Calculated properties

HSE06@PBE predicts that a 2D form of ordered In0.5Ga0.5S (R3m) (3 layers thick) has a calculated smallest direct gap of 1.946 eV.

r²SCAN predicts that a lithium hydride(110) slab (Fm-3m) (14.2 Å thick) has a calculated smallest direct gap of 3.671 eV.

LDA predicts that an ordered In0.4Ga0.6P(11-20) slab (R3m) (7.9 Å thick) has a calculated smallest direct gap of 1.597 eV. Experimentally, In0.4Ga0.6P (alloy, F-43m) has an optical gap of 1.85 eV (approximate, 3.5-4 nm film made by ion implantation on GaP(111), optical absorption).

HSE06@PBE predicts that the (001) surface of rock-salt YN (Fm-3m) (7.4 Å film) has a calculated smallest direct gap of 1.487 eV. Experiment gives bulk YN (Fm-3m) a smallest direct gap of 1.45 eV (powder, optical absorption edge).

GGA-PBE predicts that a β-gallium(III) oxide(100) slab (C2/m) (12.1 Å thick) has a calculated smallest direct gap of 2.056 eV. As measured, bulk Ga2O3 (β, C2/m) has a smallest direct gap of 4.9 eV (ARPES).

GGA-PBEsol predicts that Ga3Al2AsSb4 (Imm2) has a calculated smallest direct gap of 0.266 eV.

HSE gives titanium orthosilicate (P21) a calculated smallest direct gap of 5.888 eV.

LDA gives a 2D form of Ti2N2ClBr (Pmm2) (3 layers thick) (remark: doubtful: the gap is so narrow that the bands may be crossed or inverted) a calculated smallest direct gap of 0.029 eV.

GGA-PBE gives a sheet of Pt3SSe5 (P31m) (3 layers) (remark: doubtful: the gap is so narrow that the bands may be crossed or inverted) a calculated smallest direct gap of 0.023 eV.

PBE+D3(BJ) gives a 2D form of Bi2Sb2STe5 (Pm) (2 layers thick) a calculated smallest direct gap of 0.512 eV.

r²SCAN+rVV10 gives a 2D form of tin tetrafluoride (I4/mmm) (thickness 1 layer) a calculated smallest direct gap of 5.242 eV.

HSE06@PBE gives a sheet of 2H-WS2 (P63/mmc) (2 layers) a calculated smallest direct gap of 2.313 eV. When bulk WS2 (P63/mmc) is measured, the smallest direct gap is 1.98 eV (300 K, A exciton transition energy, exciton binding not added).

HSE predicts that a sheet of Bi4Se3Te3 (P2/m) (1 layer) has a calculated smallest direct gap of 1.808 eV.

LDA predicts that a hexagonal sodium phosphide(0001) slab (8.8 Å thick) has a calculated smallest direct gap of 0.683 eV.

HSE06@PBE predicts that a rubidium aluminate(100) slab (Pna21) (8.5 Å thick) has a calculated smallest direct gap of 3.741 eV.

WC gives a (010) film of YScInN3 (about 7 Å thick (on the ordered crystal's own axes)) a calculated smallest direct gap of 1.309 eV.